DFT results

- PtAgO2 (P2/m): r2SCAN mean atomic volume 13.6 A^3/atom
- Mo6CoPt (P4/mmm), neutral v_Co defect, 32-atom simulation cell, with respect to the elemental phases: BEEF-vdW (remark: doubtful: it includes the strain energy of another functional's geometry) formation energy E_f 2.46 eV
- Ti7Nb3 (C2/m), (110) surface plane, film thickness 13.0 Å: PBEsol mean nearest-neighbour distance 2.655 Å, slab thickness between the outermost nuclei 11.57 Å, minimum interatomic distance 2.536 Å
- Sc3InAl2N6 (Pm), Ti_Sc defect (site 2 of 3), substitution level 1/6: PBEsol substitutional energy 0.99 eV
- MoRu2Ni2 (Fmm2): PBEsol density of states within about 0.4 eV of the Fermi energy 1.227 states/eV per atom, Voigt–Reuss–Hill shear modulus 119.4 GPa, Young's modulus (Voigt–Reuss–Hill average) 313.7 GPa, ν_VRH 0.313, longitudinal sound velocity vl (polycrystalline) 6.331 km s⁻¹, vt (polycrystal) 3.300 km s⁻¹
- RbNdS2 (R-3m): PET-OMat-S (machine-learned potential) mean atomic volume 29.8 A^3/atom [experiment: volume 29.06 Å³/atom (293 K, diffraction)]
- LaMn2SiN (Cmcm), (100) surface, 3.8 Å film: N12 (remark: not the ground state) calculated band gap 0.00 eV
- CeO (Fm-3m), (001) surface, 9.8 Å film: r2SCAN mean nearest-neighbour distance 2.436 Å, slab thickness between the outermost nuclei 7.576 Å, minimum interatomic distance 2.386 Å
- 1T-hafnium ditelluride (P-3m1), Ag_Hf defect, substitution level 1/9: HSE12s density of states within about 0.4 eV of the Fermi energy 0.254 states/eV per atom
- Mg2SeTe (P3m1): r2SCAN calculated band gap 2.40 eV
- Ti2MoGe2Si4 (C222), (001) surface plane, film thickness 19.6 Å: r2SCAN mean nearest-neighbour distance 2.550 Å, slab thickness between the outermost nuclei 17.58 Å, minimum interatomic distance 2.500 Å
- Sr2SnI6 (C2/m): rVV10 hole eff. mass (directional harmonic avg.) 0.934 mₑ, Voigt–Reuss–Hill shear modulus 6.43 GPa, Young's modulus (Voigt–Reuss–Hill average) 16.90 GPa, ν_VRH 0.314
- Rb2AgNiF6 (Fm-3m): PBEsol net spin moment 0.10 Bohr magnetons per atom
- CdZn3O4 (R-3m), neutral Zn_Cd defect, 32-atom simulation cell, with respect to the elemental phases: HSE06 (remark: doubtful: it includes the strain energy of another functional's geometry) formation energy E_f -0.69 eV
- Ti4CSb2 (I4/mmm): PBEsol density of states within about 0.2 eV of the Fermi energy 0.936 states/eV per atom, Voigt–Reuss–Hill shear modulus 41.99 GPa, Young's modulus (Voigt–Reuss–Hill average) 113.1 GPa, elastic stiffness coefficient c11 213.4 GPa, elastic stiffness coefficient c12 108.6 GPa, elastic stiffness coefficient c13 46.14 GPa
- Pb8Se3S5 (P2/m): PET-MAD-S 1.6 (machine-learned potential) mean atomic volume 27.8 A^3/atom